CsSbTe2 (R3m), +1.2% shear strain between [0001] and [11-20] by hybrid DFT (HSE06) → calculated smallest direct gap 1.661 eV, energy relative to the unstrained cell 0.279 meV/atom, shear stress 0.187 GPa
C2H12Al2N2 (P21/c) by rVV10 → calculated smallest direct gap 4.339 eV
orthorhombic tridymite (SiO2) (C2221), +1.6% biaxial strain in the (010) plane by DSH → calculated smallest direct gap 10.62 eV; vs experiment: unstrained SiO2 (P42/mnm): optical gap = 8.75 eV (single crystal, 290 K, optical absorption threshold)
C16H22O8 (P-1), at 2 GPa by HSE06+D3(BJ) (remark: doubtful: the cell isn't fully relaxed) → calculated smallest direct gap 3.850 eV, hole mass (harmonic mean over directions) 2.541 m_e